Simulation summary

Ag₂CuAsTe₄ [I4̄]
functional: r2SCAN+rVV10
atomic volume: 29.2 Å³/atom

Cd₂SiO₄ [Pnma]
functional: r2SCAN+rVV10
heat of formation: -2.04 eV per atom

TlDyTe₄ [P4/nbm]
functional: r²SCAN
heat of formation: -0.82 eV per atom

CuSi₂P₃ [Cc]
functional: HSE06
calculated band-gap energy: 0.97 eV

Na₂Ba₆Ni [Fm3̄m]
functional: r²SCAN
net magnetic moment μ: 0.11 Bohr magnetons per atom

BaCo₂In₉ [P6/mmm]
functional: r2SCAN+rVV10
net magnetic moment μ: 0.00 Bohr magnetons per atom

Sr₃AlO₄F [I4/mcm], (101) surface plane
functional: r²SCAN
ionisation energy: 4.98 eV

Zr₆AuIn [Pm3̄], (201) surface plane
functional: r²SCAN
work function φ: 3.74 eV

HfTaC₂ [R3̄m], (011̄8) surface plane
functional: r²SCAN
r²SCAN ΔE_ads(H): -0.22 eV

α-MnMoO4 [C2/m]
functional: r2SCAN+rVV10
atomic volume: 13.9 Å³/atom
experimental value: volume 14.23 Å³/atom (diffraction)

alpha-Fe2O3 [R-3c]
functional: r2SCAN+U+rVV10
site magnetic moment (max.): 3.88 Bohr magnetons
spontaneous magnetization: 0.00 T
energy change from FM to the most stable non-FM ordering: -260 meV per magnetic atom
experimental value: ordered moment 5 μB (α, corundum, for Fe, approximate, neutron diffraction), saturation magnetisation 0.003 T (α, weak moment of canted antiferromagnet)

Y2RhGa3 [Cm]
functional: r2SCAN+rVV10
heat of formation: -0.84 eV per atom

MgNi₄O₈ [R3̄m]
functional: r2SCAN+U
surface oxygen vacancy formation energy: 1.09 eV

Zr₈C₃N₂ [C2/m], (110) surface plane
functional: r2SCAN+rVV10
work function φ: 3.28 eV

Ca₂VO₃ [P3̄m1]
functional: r2SCAN+rVV10
heat of formation: -2.95 eV per atom

DyMg₄O(BO₃)₃ [Cm]
functional: HSE06
remark: 4f levels left out
calculated band-gap energy: 5.98 eV

NdBrF₂ [R3̄m]
functional: r2SCAN+rVV10
heat of formation: -3.76 eV per atom

MoSeS [Pnma]
functional: r2SCAN+D4
heat of formation: -0.88 eV per atom

YCuTeS [P2₁/c]
functional: r2SCAN+rVV10
heat of formation: -1.37 eV per atom

CuIn₈(PF₆)₇F₆ [P1]
functional: HSE06
calculated band-gap energy: 3.75 eV

CdAl₄As₄S [R3m]
functional: derived from HSE06, and from the study of doping limits (r2SCAN, against HSE06's band edges)
separation of the n-type and p-type Fermi-level pinning energies: 1.24 eV

SnGe7O16 [Pmmm], neutral O vacancy, O-rich
functional: HSE06
formation energy E_f: 4.23 eV

KMgSb [P4/nmm]
functional: r2SCAN+rVV10
net magnetic moment μ: 0.00 Bohr magnetons per atom

LaZnGe [P63/mmc]
functional: r²SCAN
volumetric mass density: 6.63 g/cm^3
decomposition energy (negative if stable): -68 meV per atom
cohesion energy: 3.90 eV per atom
DOS(EF): 0.37 per eV per atom

CaLaAuSi₃ [Fmmm]
functional: r²SCAN
G: 56 GPa
elastic modulus: 137 GPa

GeSi₁₅F₆₄ [P4̄3m]
functional: rev-vdW-DF2
heat of formation: -3.14 eV per atom

Tb₁₆ZnP₁₅ [Im3̄m]
functional: r²SCAN
remark: 4f moments left out; the magnetic order is undecided
net magnetic moment μ: 0.06 Bohr magnetons per atom

ZnAlAsSe [R3m]
functional: HSE06
calculated smallest direct band-gap energy Eg,dir: 2.42 eV
bandgap calculated with spin–orbit coupling (SOC): 2.31 eV

LiIn₅S₈ [F4̄3m]
functional: DD-r2SCANH with spin-orbit coupling
calculated band-gap energy: 2.07 eV

Sc₃ReO [Pm3̄m]
functional: r²SCAN
G: 42 GPa
elastic modulus: 115 GPa

tetragonal TlInTe₂ [I4/mcm]
functional: r2SCANh
calculated band-gap energy: 1.36 eV
experimental value: band gap 0.86 eV (indirect)

hexagonal WC [P6̄m2], (101̄0) surface plane
functional: r²SCAN
surface energy σ: 3.97 J/m2
experimental value: WC (P-6m2): mean surface energy 2.8 J/m²